Computed values

Compound  Space group  Case  experimental value  Method  Remark  Mean atomic volume [Å³/atom]
Ni5SiP  P4/mmm  -  -  MACE-MPA-0 (machine-learned potential)  -  11.3
MgCdZnTe₃  No. 8  -  -  PET-OMAD-S (machine-learned potential)  -  31.8
Sr2CaMg6N6  P-31m  -  -  r²SCAN  -  13.9
NaBrF₂  No. 194  under uniaxial strain of -0.5% in the [0001] direction  -  LDA  -  16.8
BaRu₂Cd  No. 166  -  -  LDA  -  24.7
orthorhombic sodium borofluoride  -  -  volume = 12.11 Å³/atom (diffraction)  PBEsol  -  12.2
YNbO₄ (yttrium orthoniobate)  No. 13  -  YNbO4 (C2/c): volume = 12.22 Å³/atom (diffraction)  AM05  -  12.1
HfPd  No. 63  -  -  r²SCAN  -  18.5
ordered CuAl₀.₅Ga₀.₅SSe  No. 5  -  -  PBEsol  -  19.7
NiAgSn₈  No. 21  -  -  r²SCAN  -  24.3
BaLaN  P4/nmm  -  -  SevenNet-l3i5 (machine-learned potential)  doubtful: it relaxed to a cell whose proportions differ from the given one's by over 8%  33.3
Ga₂SbBi  No. 122  -  -  LDA  -  29.1
ordered ZrTe₀.₂₅Se₁.₇₅  No. 156  -  -  rVV10  -  26.9
Ti₃Ga  No. 59  -  Ti3Ga (P63/mmc): volume = 16.54 Å³/atom (diffraction)  HSE06  -  16.2
ordered Mg₀.₅Cd₀.₅Se₀.₅S₀.₅  No. 1  -  -  WC  -  25.0
AlCu3  P4/mmm  -  -  r²SCAN  -  12.1